DFT results

Formula & Symmetry & Method & Remark & Result & experiment \\
\hline
Mn2InC2 & Cmmm & GGA-PBEsol & not the ground state & ρ 7.416 g/cc; average nearest-neighbour interatomic distance 2.013 angstrom; cell length a 2.615 angstrom; cell length b 14.30 angstrom; unit-cell edge length c 2.978 angstrom; avg. NN distance at the C site (2 neighbors) 1.526 angstrom & - \\
BaAg2SiS2Te2 & C2 & HSE & - & minimum distance from Si to its nearest neighbors 2.113 angstrom; longest Si–neighbour distance in the first coordination sphere 2.113 angstrom & - \\
Y2Ge2O7 & C2/m & r²SCAN & - & mean atomic volume 14.1 Å³/atom & Y2Ge2O7 (P41212): volume = 13.02 Å³/atom (diffraction) \\
ScLaYAg & P4mm, tetragonal & optPBE-vdW & - & lowest Γ-point phonon frequency excluding acoustic modes (imaginary reported as negative) 77.53 1/cm & - \\